We ran r²SCAN+SOC on the (001) surface of NbGa [No. 141] (14.8-Å-thick slab) and found that its E_vac − E_F is 4.03 eV. We ran r²SCAN+SOC on V₄AuSiC₂ [No. 187] and found that its density of states within about 0.4 eV of the Fermi energy is 0.672 states/eV per atom. When C substituting for O in RuO2 [Pa-3] (1 in 16) is calculated with HSE03 (remark: doubtful: the cell isn't fully relaxed), the density of states within about 0.4 eV of the Fermi energy is 0.331 states/eV per atom. We ran r2SCAN on the (11-20) surface of Li₂ZrF₆ [No. 162] (7.5-Å-thick slab) and found that its VBM depth below vacuum is 8.02 eV. When GeBi₂Se₄ [No. 166] is calculated with TASK, the electron band mass is 0.20 m₀. We ran TASK on the (100) surface of BaAl₂Sn₂ [No. 139] (4.7-Å-thick slab) (remark: doubtful) and found that its density of states within about 0.2 eV of the Fermi energy is 0.269 states/eV per atom. We ran PBEsol on a neutral Si vacancy in YNiCuSi₂ [No. 119] (supercell of 25 atoms) and found that its density of states within about 0.4 eV of the Fermi energy is 0.487 states/eV per atom. When a neutral Te vacancy (site 7 of 9) in a sheet of Hf₄ZrSTe₉ (supercell of 30 atoms) is calculated with r2SCAN (remark: doubtful), the E_vac − E_F is 4.64 eV. We ran r²SCAN+rVV10 on TaCuZn₂ [No. 65] and found that its cell volume per atom is 13.9 Å3/atom. When the (001) surface of Co2Ni [I41/amd] (5.2 Å film) is calculated with PBEsol+SOC, the E_vac − E_F is 4.83 eV. In the lab, bulk CeO2 (fluorite, Fm-3m) shows a band gap of 3.2 eV (single crystal, UV-visible absorption). We ran HSE06 on the (111) surface of ceria (CeO₂) (15.6-Å-thick slab) and found that its calculated band gap E_g is 3.57 eV. When Zn substituting for Cu (3-fold site) in TiCu₃O₄ [No. 8] (1/9 substitution) is calculated with r2SCAN, the a-axis length is 11.69 Å, the cell parameter along the b axis is 2.973 Å, the lattice constant c is 7.215 Å, the average distance from the dopant site to its 3 nearest neighbors is 1.913 Å and the relative change in volume per atom is 0.106 %. We ran TM on K₂OsBr₆ [No. 12] and found that its density of states within about 0.2 eV of the Fermi energy is 0.585 states/eV per atom, its spin polarization around the Fermi energy is -99.99 % and its largest local magnetic moment (spin contribution) is 1.467 Bohr magnetons. When the (111) surface of fluorite-type TiH₂ (15.2-Å-thick slab) is calculated with LDA, the E_vac − E_F is 4.50 eV. We ran PBEsol on Si substituting for P (next to 4 Al) in In₃Al₃P₂As₄ [No. 156] (1/6 substitution) (remark: doubtful) and found that its ΔE_sub is 1.94 eV. When Al substituting for Mg (next to 4 Ir and 10 Mg) in Mg₆Ir₂Ag [No. 164] (1/24 substitution) is calculated with PBEsol, the density of states within about 0.4 eV of the Fermi energy is 0.401 states/eV per atom. When the (10-11) surface of 4H-Ge [P63/mmc] (4.2 Å film, hydrogen-capped) is calculated with WC, the electron affinity χ is 3.10 eV. We ran r2SCAN on a neutral Ir antisite on the Ti site in Ti₂Ir₉Ni [No. 123] (supercell of 48 atoms) and found that its average outward breathing displacement of the defect's nearest neighbours is -0.013 Å and its largest atomic shift in the host crystal is 0.034 Å. When the neutral S self-interstitial in CeCuOS [No. 129] (32-atom cell, μ_i = μ_i(pure element)) is calculated with SevenNet-l3i5 (machine-learned potential), the defect formation enthalpy ΔH_f is 0.99 eV. We ran rev-vdW-DF2 on HfZrI₂Br₂Cl₂ [No. 5] and found that its calculated band gap E_g is 0.00 eV. We ran r2SCAN on VCr₂AlB₄ [No. 47] and found that its a-axis length is 2.936 Å, its cell parameter along the b axis is 2.944 Å and its lattice constant c is 8.064 Å. When the (11-20) surface of Cs₃RbNa₂As₂ [No. 156] (8.1-Å-thick slab) is calculated with HSE06, the electron affinity χ is 2.03 eV. When Y4SiAs2Se [I-4m2] is calculated with LDA, the density of states within about 0.4 eV of the Fermi energy is 0.192 states/eV per atom. When La3Cu4Al3In [R3m] is calculated with PET-OMat-S (machine-learned potential), the isotropic shear modulus μ (Hill approximation) is 27.91 GPa, the E_VRH is 74.02 GPa, the largest normal-mode wavenumber at the simulation cell's Brillouin-zone center is 327.5 cm⁻¹, the alloy formation enthalpy from the I-43m parent compounds La₃Cu₄Al₄ and La₃Cu₄In₄ is 2.076 meV/atom, the Poisson's ratio (Voigt–Reuss–Hill average) is 0.326 and the polycrystalline longitudinal sound velocity is 4.199 km/s.